compound  symmetry  system  method  result  experiment
Al2GaAs3  I-4m2  -  DFT-LDA  density 4.311 g/cm³; mean distance to the nearest neighbour 2.439 Å; lattice constant a 3.986 Å; lattice constant c 16.90 Å; mean distance from the Al site to its 4 nearest neighbours 2.442 Å  -
MoReS4  P-6m2  -  rev-vdW-DF2  density 6.426 g/cm³; mean distance to the nearest neighbour 2.408 Å; lattice constant a 3.176 Å; lattice constant c 12.14 Å; mean distance from the S site to its 3 nearest neighbours 2.408 Å  -
GaInN2  P4/nmm  -  DFT (PBE)  density 7.649 g/cm³; mean distance to the nearest neighbour 2.114 Å; lattice constant a 3.213 Å; lattice constant c 8.942 Å; mean distance from the Ga site to its 6 nearest neighbours 2.214 Å  -
AlAgCu₂  No. 10  -  DFT (PBE)  density 7.629 g/cm³; mean distance to the nearest neighbour 2.674 Å; lattice constant a 4.499 Å; lattice constant b 2.891 Å; lattice constant c 4.546 Å; β of the conventional cell 105.3 °  -
Ti₂N₂O  No. 36  -  DFT (PBEsol)  density 2.858 g/cm³; mean distance to the nearest neighbour 1.841 Å; lattice constant a 10.01 Å; lattice constant b 5.981 Å; lattice constant c 5.423 Å; mean distance from the Ti site to its 4 nearest neighbours 1.878 Å  -
InBSbAs  P3m1  -  DFT (PBEsol)  density 6.323 g/cm³; mean distance to the nearest neighbour 2.286 Å; lattice constant a 3.297 Å; lattice constant c 8.991 Å; mean distance from the Sb site to its first shell of neighbours 2.299 Å  -
NaBiO2  C2/m  -  DFT (PBE)  density 6.063 g/cm³; mean distance to the nearest neighbour 2.197 Å; lattice constant a 13.06 Å; lattice constant b 3.452 Å; lattice constant c 6.439 Å; β of the conventional cell 94.99 °  -
Au3Cu  Pm-3m  -1% uniaxial strain along [001]  r2SCAN meta-GGA  density 16.83 g/cm³; mean distance to the nearest neighbour 2.830 Å; shortest distance from Cu to its first shell of neighbours 2.830 Å; longest distance from Cu to its first shell of neighbours 2.850 Å; mean transverse strain 0.440 %  -
Cu₃BiPAs₂  No. 187  -  r2SCAN meta-GGA  density 5.616 g/cm³; mean distance to the nearest neighbour 2.406 Å; lattice constant a 4.407 Å; lattice constant c 10.20 Å; mean distance from the Cu site to its first shell of neighbours 2.493 Å  -
Hg2SeTe  R3m  -  DFT (PBEsol)  density 7.942 g/cm³; mean distance to the nearest neighbour 2.716 Å; lattice constant a 4.480 Å; lattice constant c 87.72 Å; mean distance from the Hg site to its 4 nearest neighbours 2.745 Å  -
GeTiO4  Cmmm  -  DFT (PBE)  density 4.980 g/cm³; mean distance to the nearest neighbour 1.930 Å; lattice constant a 6.478 Å; lattice constant b 6.505 Å; lattice constant c 2.920 Å; mean distance from the Ti site to its 6 nearest neighbours 1.968 Å  -
RuIr  No. 221  -  DFT (PBE)  density 16.43 g/cm³; mean distance to the nearest neighbour 2.680 Å; lattice constant a 3.095 Å; mean distance from the Ir site to its 8 nearest neighbours 2.680 Å  -
ZrFeP  No. 189  -  DFT (PBE)  density 6.905 g/cm³; mean distance to the nearest neighbour 2.489 Å; lattice constant a 6.426 Å; lattice constant c 3.592 Å; mean distance from the Fe site to its 12 nearest neighbours 2.713 Å  -
TaNbC2  P-6m2  -  r2SCAN meta-GGA  density 9.443 g/cm³; mean distance to the nearest neighbour 2.132 Å; lattice constant a 3.693 Å; lattice constant c 4.436 Å; mean distance from the C site to its 4 nearest neighbours 2.153 Å  -
cubic GaSb  -  at 2 GPa  DFT (PBEsol)  density 5.777 g/cm³; mean distance to the nearest neighbour 2.615 Å; shortest distance from Ga to another atom 2.615 Å  GaSb (F-43m) at ambient pressure: density 5.62 g/cm³ (298 K)
CsPbCl₃  No. 62  -  DFT (PBEsol)  density 4.568 g/cm³; mean distance to the nearest neighbour 2.945 Å; lattice constant a 9.196 Å; lattice constant b 4.407 Å; lattice constant c 16.02 Å; mean distance from the Cl site to its first shell of neighbours 2.901 Å  density 4.24 g/cm³ (orthorhombic, 298 K), a = 7.899, b = 11.246, c = 7.896 Å (orthorhombic perovskite (GdFeO3-type), 300 K, Pnma setting, powder XRD, on the paper's own axes)